- SrTiO3 (space group P4/mbm), +1.6% biaxial strain in the (110) plane: PBE calculated E_gap 1.83 eV [expt.: unstrained SrTiO3 (Pm-3m): band gap 3.2 eV (powder, photoelectrochemical photocurrent spectrum)]
- MgZnSn₂O₆ (space group R3): PET-OMAD-S (machine-learned potential) lowest optical-branch frequency at the BZ center (negative for an imaginary mode) 123.4 1/cm
- AlBN₂ (space group P3̄m1), at 2 GPa: r2SCAN calculated smallest direct gap 2.380 eV
- Fe₂NO₅ (space group I4₁/amd): PBEsol volume per atom 9.9 Å³ per atom